DFT results

monoclinic Tl3AsSeS2 [Cm, #8]; DFT-LDA; enthalpy of formation: -0.30 eV/atom
tetragonal InGaRu4Sc2 [P4/mmm, #123]; PET-MAD-S 1.6 (machine-learned potential); enthalpy of formation: -0.43 eV/atom
monoclinic BiIn2Ni2Pd2Sb [Pm, #6]; DFT (PBEsol); enthalpy of formation: -0.27 eV/atom
monoclinic GaAs3Sb4Se4Te8 [Pm, #6]; DFT-LDA (remark: doubtful: it includes the strain energy of another functional's geometry); enthalpy of formation: -0.11 eV/atom
tetragonal Ca4Sr4Ba [I4/mmm, #139]; DFT (r2SCAN); enthalpy of formation: 0.02 eV/atom
trigonal Cd6S4SeTe [P3m1, #156]; PBEsol+D3(BJ) (remark: doubtful: it includes the strain energy of another functional's geometry); enthalpy of formation: -0.52 eV/atom
cubic PdTe [Fm-3m, #225]; DFT-LDA (remark: doubtful: it includes the strain energy of another functional's geometry); enthalpy of formation: -0.22 eV/atom [experimental value: PdTe (P63/mmc): formation enthalpy -39 kJ/mol, or -0.2 eV/atom (298 K)]
orthorhombic Mo4TaNi [Cmmm, #65]; DFT (r2SCAN); enthalpy of formation: 0.14 eV/atom
antiferroelectric KCN; RPA@r2SCAN (remark: doubtful: it includes the strain energy of another functional's geometry); enthalpy of formation: -0.44 eV/atom [experimental value: KCN (Fm-3m): formation enthalpy -112.5 kJ/mol (298 K)]
trigonal SnZn2Co3 [P-3m1, #164]; DFT (PBEsol); enthalpy of formation: -0.06 eV/atom
rhombohedral Ni3Mg2As [R-3m, #166]; DFT (PBEsol); enthalpy of formation: -0.40 eV/atom
rhombohedral CoLaO3; DFT (r2SCAN); enthalpy of formation: -2.60 eV/atom [experimental value: formation enthalpy -1232 kJ/mol (powder, 298.15 K, acid solution calorimetry)]